monoclinic ordered In<sub>0.5</sub>Ga<sub>0.5</sub>Sb (#8), Cm ordering | PBEsol | density: 5.629 g/cm³ | mean distance to the nearest neighbour: 2.703 Å | lattice constant a: 23.25 Å | lattice constant b: 4.464 Å | lattice constant c: 7.740 Å | β of the conventional cell: 109.4 °
monoclinic ordered ZrGe<sub>0.25</sub>Si<sub>1.75</sub> (#5) | PBEsol | density: 5.352 g/cm³ | mean distance to the nearest neighbour: 2.644 Å | lattice constant a: 5.083 Å | lattice constant b: 8.641 Å | lattice constant c: 8.959 Å | β of the conventional cell: 90.00 °
TaMoSe4 (P-3m1) | PBE+D3(BJ) | density: 7.978 g/cm³ | mean distance to the nearest neighbour: 2.562 Å | lattice constant a: 3.354 Å | lattice constant c: 25.34 Å | mean distance from the Ta site to its 6 nearest neighbours: 2.582 Å
Ge5HfN8 (Pm) | PBEsol | density: 5.865 g/cm³ | mean distance to the nearest neighbour: 1.859 Å | lattice constant a: 8.100 Å | lattice constant b: 3.147 Å | lattice constant c: 8.176 Å | β of the conventional cell: 117.4 °
tetragonal barium lanthanum aluminum oxide (BaLaAlO<sub>4</sub>) (#107) | r2SCAN | density: 6.424 g/cm³ | mean distance to the nearest neighbour: 2.129 Å | lattice constant a: 3.848 Å | lattice constant c: 12.82 Å | mean distance from the Ba site to its 9 nearest neighbours: 2.726 Å
WO2Cl (P4/mmm) | LDA | density: 6.237 g/cm³ | mean distance to the nearest neighbour: 2.001 Å
monoclinic ordered Hf<sub>0.25</sub>Zr<sub>0.75</sub>O<sub>2</sub> (#12) | PBE | density: 6.200 g/cm³ | mean distance to the nearest neighbour: 2.108 Å | lattice constant a: 9.774 Å | lattice constant b: 6.504 Å | lattice constant c: 4.889 Å | β of the conventional cell: 90.07 °
hexagonal sodium nickel oxide (NaNiO<sub>2</sub>) (#194) | PBEsol | density: 4.058 g/cm³ | mean distance to the nearest neighbour: 1.994 Å | lattice constant a: 2.962 Å | mean distance from the Na site to its 2 nearest neighbours: 2.120 Å [measured: NaNiO2 (monoclinic low-temperature form, C2/m): density = 4.72 g/cm³]
zinc-blende AlP (F-43m), +1.6% biaxial strain in the (110) plane | PBE | density: 2.255 g/cm³ | mean distance to the nearest neighbour: 2.393 Å | shortest distance from Al to its first shell of neighbours: 2.393 Å | longest distance from Al to its first shell of neighbours: 2.412 Å | strain normal to the (110) plane: -0.903 % [measured: unstrained AlP (cubic, F-43m): density = 2.4 g/cm³ (300 K)]
NbMoCo4 (F-43m), -3.6% biaxial strain in the (001) plane | PBEsol | density: 10.25 g/cm³ | mean distance to the nearest neighbour: 2.373 Å | shortest distance from Nb to its first shell of neighbours: 2.652 Å | longest distance from Nb to its first shell of neighbours: 2.820 Å | strain normal to the (001) plane: 3.859 %
Sr2GaNbO6 (P4/mmm) | LDA | density: 5.970 g/cm³ | mean distance to the nearest neighbour: 2.080 Å | lattice constant a: 3.920 Å | lattice constant c: 7.854 Å | mean distance from the Ga site to its 6 nearest neighbours: 1.972 Å
double perovskite Cs<sub>2</sub>NaInCl<sub>6</sub> | PBE | density: 3.296 g/cm³ | mean distance to the nearest neighbour: 2.831 Å | lattice constant a: 10.75 Å | mean distance from the In site to its 6 nearest neighbours: 2.555 Å [measured: a = 10.53 Å (cubic double perovskite, 300 K, powder X-ray diffraction refinement)]
tetragonal Ir-Cu-Al compound IrCuAl<sub>2</sub> (#123) | PBE | density: 9.495 g/cm³ | mean distance to the nearest neighbour: 2.595 Å | lattice constant a: 2.997 Å | lattice constant c: 6.031 Å | mean distance from the Ir site to its 8 nearest neighbours: 2.612 Å
HfSnO4 (Pmma) | PBEsol | density: 4.916 g/cm³ | mean distance to the nearest neighbour: 1.973 Å | lattice constant a: 4.000 Å | lattice constant b: 6.456 Å | lattice constant c: 9.449 Å | mean distance from the Sn site to its 5 nearest neighbours: 2.013 Å
3C-SiC, (001)-plane biaxial strain: +2% | PBEsol | density: 3.136 g/cm³ | mean distance to the nearest neighbour: 1.904 Å | shortest distance from Si to its first shell of neighbours: 1.904 Å | longest distance from Si to its first shell of neighbours: 1.904 Å | strain normal to the (001) plane: -1.445 % [measured: unstrained SiC (β, fcc, F-43m): density = 3.17 g/cm³]
trigonal ordered ZrSSe<sub>0.5</sub>Te<sub>0.5</sub> (#156) | PBE+D3(BJ) | density: 5.226 g/cm³ | mean distance to the nearest neighbour: 2.653 Å | lattice constant a: 3.700 Å | mean distance from the Zr site to its 6 nearest neighbours: 2.674 Å
Sr2GaVO6 (P4/mmm) | PBEsol | density: 5.690 g/cm³ | mean distance to the nearest neighbour: 2.034 Å | lattice constant a: 3.838 Å | lattice constant c: 7.764 Å | mean distance from the Ga site to its 6 nearest neighbours: 1.968 Å
cubic Nb-Mo compound NbMo<sub>3</sub> (#223) | PBEsol | density: 9.800 g/cm³ | mean distance to the nearest neighbour: 2.601 Å | lattice constant a: 5.053 Å | mean distance from the Nb site to its 12 nearest neighbours: 2.825 Å
trigonal GeSc<sub>4</sub>Te<sub>7</sub> (#164) | rev-vdW-DF2 | density: 5.434 g/cm³ | mean distance to the nearest neighbour: 2.888 Å | lattice constant a: 4.129 Å | lattice constant c: 23.71 Å | mean distance from the Sc site to its 6 nearest neighbours: 2.942 Å
hexagonal Sn (#194) | PBE (remark: doubtful) | density: 5.366 g/cm³ [measured: Sn (A5, I41/amd): density = 7.3 g/cm³ (298 K)]
triclinic AgTlSTe (#1) | PBE | density: 6.298 g/cm³ | mean distance to the nearest neighbour: 2.627 Å | lattice constant a: 7.694 Å | lattice constant b: 7.699 Å | lattice constant c: 8.905 Å | mean distance from the Tl site to its 4 nearest neighbours: 2.780 Å
tetragonal bismuth iridium manganese oxide (Bi<sub>2</sub>IrMnO<sub>6</sub>) (#99) | PBE | density: 9.525 g/cm³ | mean distance to the nearest neighbour: 2.087 Å | lattice constant a: 3.914 Å | lattice constant c: 8.661 Å | mean distance from the Mn site to its 6 nearest neighbours: 2.074 Å
Hf5S8Se2 (P-3m1) | PBE+D3(BJ) | density: 6.560 g/cm³ | mean distance to the nearest neighbour: 2.553 Å | lattice constant a: 3.622 Å | lattice constant c: 29.11 Å | mean distance from the Hf site to its 6 nearest neighbours: 2.562 Å
rock-salt NaBr (#225), +3% uniaxial strain parallel to [001] | PBE | density: 3.072 g/cm³ | mean distance to the nearest neighbour: 2.995 Å | shortest distance from Na to its first shell of neighbours: 2.995 Å | longest distance from Na to its first shell of neighbours: 3.101 Å | mean transverse strain: -0.551 % [measured: unstrained NaBr (cubic, Fm-3m): density = 3.203 g/cm³ (298 K)]